Formula & Space group & measured & Method & Volume [Å³/atom] \\
\hline
Cu$_2$Mg(PO$_4$)$_2$ & P-1, no. 2 & - & r2SCAN+U & 10.8 \\
SrZrSi$_2$O$_7$ & P2$_1$/c, no. 14 & volume = 13.28 Å³/atom (295 K, diffraction) & r2SCAN+rVV10 & 13.2 \\
Ti$_3$In$_2$ & P4/m, no. 83 & - & DFT (r2SCAN) & 18.9 \\
U$_2$IrC$_2$ & I4/mmm, no. 139 & volume = 15.12 Å³/atom (diffraction) & DFT (r2SCAN) & 15.3 \\